Computed values

Mg3Be8SnTe12 (P1, triclinic)
functional: HSEsol
computed band gap: 1.01 eV

Ge3I4Br2 (Fdd2, orthorhombic)
functional: hybrid DFT (HSE06)
computed band gap: 2.70 eV

pyrite-type CoPS
functional: hybrid DFT (HSE06)
computed band gap: 2.08 eV
measured: CoPS (pyrite-type derivative, tetragonal): band gap = 0.4 eV (298 K)

Rb2LiGe3As (P213, cubic)
functional: hybrid DFT (HSE06)
computed band gap: 2.08 eV

SiAs2O5 (Pbcm, orthorhombic)
functional: HSEsol
computed band gap: 5.18 eV

Al3TiN4 (Pmn21, orthorhombic)
functional: r2SCANh
computed band gap: 1.39 eV

MgSc2Se4 (P6122, hexagonal)
functional: hybrid DFT (HSE06)
computed band gap: 1.82 eV
measured: MgSc2Se4 (Fd-3m): optical gap = 2.3 eV (a weak edge, below a stronger one near 2.8 eV, at 295 K, from a Tauc plot of absorption, on a powder)

Sc4ZrN4 (C2/m, monoclinic)
functional: revTPSS
computed band gap: 0.00 eV

K2BaO2 (P-3m1)
functional: hybrid DFT (HSE06)
computed band gap: 3.63 eV

InNHF (Pmn21, orthorhombic)
functional: HSE06+D3
computed band gap: 2.28 eV

GaGePN4 (R3, rhombohedral)
functional: hybrid DFT (HSE06)
computed band gap: 4.83 eV

TaSb (Fm-3m), no spin
functional: r2SCAN+rVV10
computed band gap: 0.00 eV

Zn3Ge7P6 (I-43m)
functional: hybrid DFT (HSE06)
computed band gap: 0.92 eV

NaSbS2 (R-3, rhombohedral)
functional: hybrid DFT (HSE06)
computed band gap: 2.48 eV
measured: NaSbS2 (C2/c): optical gap = 1.73 eV (at room temperature, by diffuse reflectance, on a powder)

NiCrO4 (Cmcm, orthorhombic)
functional: hybrid DFT (HSE06)
computed band gap: 2.95 eV

ordered Ge0.5Si0.5O2 (P3121, trigonal)
functional: G0W0 with spin-orbit coupling
computed band gap: 8.20 eV

La2Y3TaWO12 (C2, monoclinic)
functional: G0W0 with spin-orbit coupling
computed band gap: 2.97 eV

Ba21OSe6S8F12 (P31m, trigonal)
functional: hybrid DFT (HSE06)
computed band gap: 3.05 eV

CuInHfSe3 (Cmcm, orthorhombic)
functional: r2SCAN+rVV10
computed band gap: 0.56 eV

NaSrWReO8 (I-4, tetragonal)
functional: hybrid DFT (HSE06)
computed band gap: 4.78 eV

Sc3IrO7 (C2221)
functional: r2SCAN+rVV10
computed band gap: 0.43 eV

Sr23CePoTe7O48 (P-1)
functional: r2SCANh
computed band gap: 3.62 eV

LiYMg7Zn15N16 (P3m1, trigonal)
functional: r2SCANh
computed band gap: 1.54 eV

CaB6 (Pm-3m, cubic)
functional: QSGW
computed band gap: 0.93 eV
measured: band gap = 1.0 eV (at X point, approximate, ARPES)